Calculated properties

We ran optB88-vdW on NiFe (space group P4mm) (started as Cmm2) and found that its magnetic moment is 1.56 μ_B/atom. In experiments on Fe0.5Ni0.5 (alloy, Fm-3m), the saturation moment per atom is 1.69 μB (experimental value quoted from Swartzendruber et al.). When a two-dimensional crystal of vanadium tin sulfide VSnS4 is calculated with GGA-PBE, the vacuum work function is 5.92 eV. When cubic Na2S is calculated with PET-OMat-S (machine-learned potential), the lowest zone-center optical phonon frequency (negative if imaginary) is 178.5 cm^-1. When the barium calcium copper oxide BaCaCu2O4 (space group Amm2, orthorhombic) (on the lattice of BaSrCu2O4) is calculated with GGA-PBEsol, the density of electronic states g(E) within roughly 0.2 eV on either side of the Fermi level is 0.190 states/eV per atom. When Zn5SSe3Te (space group Imm2, orthorhombic) (+1.6% biaxial strain in the (001) plane, other dimensions held) is calculated with GGA-PBE (remark: doubtful), the mean electronic dielectric constant ε_∞ is 7.602 and the static refractive index n(0) averaged over directions is 2.757. We ran r²SCAN on Nb4C3Si MAX phase and found that its lattice parameter a is 3.192 Å, its cell length c is 22.78 Å, its calculated density is 7.199 g/cm3, its mean nearest-neighbor separation is 2.271 Å, its minimum first-shell distance around C is 2.190 Å and its longest center-to-vertex distance in the C coordination polyhedron is 2.264 Å. We ran r²SCAN on GaBN2 (space group P3m1, trigonal) (-0.8% biaxial strain in the (0001) plane) and found that its strain along the (0001) plane normal is 0.240 %. When the copper zinc oxide CuZnO2 (space group P3m1, trigonal) is calculated with MACE-MPA-0 (machine-learned potential), the atomic volume is 12.1 A^3/atom. We ran LDA on Al3GaTe4 (space group I422) (at 3 GPa) and found that its atomic volume is 24.5 A^3/atom. We ran GGA-PBEsol on Na2TaNbO6 (space group P4/m) and found that its calculated density is 5.804 g/cm3, its mean nearest-neighbor separation is 2.083 Å, its lattice parameter a is 5.484 Å, its cell length c is 3.956 Å and its average distance from the Na site to its 4 nearest neighbors is 2.509 Å. We ran rigid-ion Morse (force field) on cubic BaTiO3 (space group Pm-3m, cubic) (-0.5% uniaxial strain along [110]) and found that its atomic volume is 12.8 A^3/atom. When unstrained BaTiO3 (Pm-3m) is measured, the volume is 12.86 Å³/atom (diffraction). When the strontium tantalum vanadium oxide Sr2TaVO7 (space group Cmcm, orthorhombic) is calculated with r²SCAN, the magnetic moment is 0.00 μ_B/atom. When Se3As2S11 (space group P-1, triclinic) (-0.8% uniaxial strain along [001]) is calculated with PBE+D3(BJ) (remark: doubtful), the m_e* is 0.52 m_e. When the indium arsenide InAs (space group P6_3/mmc, hexagonal) is calculated with GGA-PBE, the atomic volume is 24.1 A^3/atom. In the lab, InAs (F-43m) shows a volume of 27.79 Å³/atom (diffraction). When SrCoB3O7 (space group Cmme, orthorhombic) is calculated with r²SCAN, the magnetic moment is 0.00 μ_B/atom. We ran PET-MAD-S 1.6 (machine-learned potential) on the tantalum tungsten vanadium carbide Ta4WVC6 (space group P3m1, trigonal) (-1.2% biaxial strain in the (0001) plane) and found that its atomic volume is 10.5 A^3/atom.